First-principles data

hexagonal YAlO3 in P63/mmc, #194, on the r2SCAN structure
functional: an optimally tuned hybrid with spin-orbit coupling
calculated band gap Eg: 6.51 eV

Heusler Co2TiGa
functional: rVV10
enthalpy of formation: -0.49 eV/atom
measured: formation enthalpy -216.8 kJ/mol (powder, 298 K, high-temperature direct synthesis calorimetry)

ferrite (Fe)
functional: r2SCAN+rVV10
cell volume per atom: 11.7 Å³ per atom
measured: volume 11.64 Å³/atom (10 K, diffraction)

NaBaP3O9 in P212121, #19
functional: r2SCAN+rVV10
cell volume per atom: 13.7 Å³ per atom
measured: volume 14.02 Å³/atom (diffraction)

clathrate-I Ba4Au3Ge20
functional: B3LYP
lattice parameter a: 11.065 Å
measured: a = 10.797 Å (clathrate type I, 298 K)

Rh
functional: LDA
cell volume per atom: 13.2 Å³ per atom
measured: volume 13.75 Å³/atom (diffraction)

C14 YOs2 in P63/mmc
functional: PET-OMat (a learned potential that was trained on PBE), at its own relaxed structure and not DFT's
enthalpy of formation: -0.32 eV/atom
measured: formation enthalpy -74.4 kJ/mol (powder, direct synthesis calorimetry at 1473 K)

Ni3Sn-type LaAl3 in P63/mmc
functional: B3LYP
lattice parameter a: 6.731 Å
lattice constant c: 4.725 Å
measured: a = 6.662, c = 4.609 Å (hexagonal, Mg3Cd type)

hcp Co in P63/mmc
functional: GGA-PBE
C33: 410 GPa
C44: 95.6 GPa
C66: 95.5 GPa
measured: C33 358 GPa (hexagonal, single crystal, 298 K, adiabatic), C44 75.3 GPa (hcp, single crystal, 298 K), C66 70.6 GPa (hexagonal, single crystal, 298 K)

Ca2N in R-3m, #166
functional: vdW-DF2, Reuss's bound, as under hydrostatic pressure
bulk modulus B: 32 GPa
measured: bulk modulus 48.9 GPa (powder, synchrotron XRD in a diamond anvil cell without pressure medium)

orthorhombic YTiO3
functional: r2SCAN+U
bulk modulus B: 188 GPa
measured: bulk modulus 163 GPa (orthorhombic perovskite (GdFeO3 type), 295 K, synchrotron powder XRD in diamond-anvil cell)

MnP-type NiSi in Pnma
functional: r2SCAN0
C33: 270 GPa
C44: 144 GPa
C66: 158 GPa